## Mg5Ag3 in I4/mcm
DFT (r2SCAN) results
volume: 19.3 Å³ per atom

## åkermanite-type Sr2CuSi2O7
DFT (r2SCAN) results
volume: 13.9 Å³ per atom

## Mn2TaSe6 in R-3
r2SCAN+rVV10 results
volume: 22.1 Å³ per atom

## Ba2N in R-3m
DFT (r2SCAN) results
volume: 35.6 Å³ per atom
lab value: volume = 35.03 Å³/atom (293 K, diffraction)

## Sn4P3 in R-3m
DFT (r2SCAN) results
volume: 23.3 Å³ per atom

## AgInTeSe in I212121
r2SCAN+rVV10 results
volume: 30.4 Å³ per atom

## post-perovskite CaPtO3
r2SCAN+rVV10 results
volume: 11.3 Å³ per atom
lab value: volume = 11.40 Å³/atom (diffraction)

## Sr3CuAg2 in Cmcm
r2SCAN+rVV10 results
volume: 29.9 Å³ per atom